compound & space group & case & theory & bulk modulus B0 [GPa] & expt. \\
\hline
K2Mg2AsP & P21/m & 2 + 2 superlattice & DFT (PBEsol) & 30 & - \\
SrYAl2Ga2 & Imm2 & - & SevenNet-l3i5 (machine-learned potential) & 63 & - \\
BaMgBiH & P3m1 & - & DFT (PBEsol) & 33 & - \\
SrCu2S2 & I4/mmm & - & DFT (PBEsol) & 80 & - \\
Zr2AgAl & P4/mmm & - & HSE06 hybrid DFT & 109 & - \\
Mn3Fe2RuNi3Ga3 & Imm2 & - & PET-OMat-S (machine-learned potential) & 184 & - \\
ScNi4Ag & F-43m & - & PET-OMat-S (machine-learned potential) & 150 & - \\
ZrGeO4 & I41/amd & - & DFT (PBEsol) & 205 & ZrGeO4 (I41/a): bulk modulus 238 GPa (high-pressure angle-dispersive powder X-ray diffraction) \\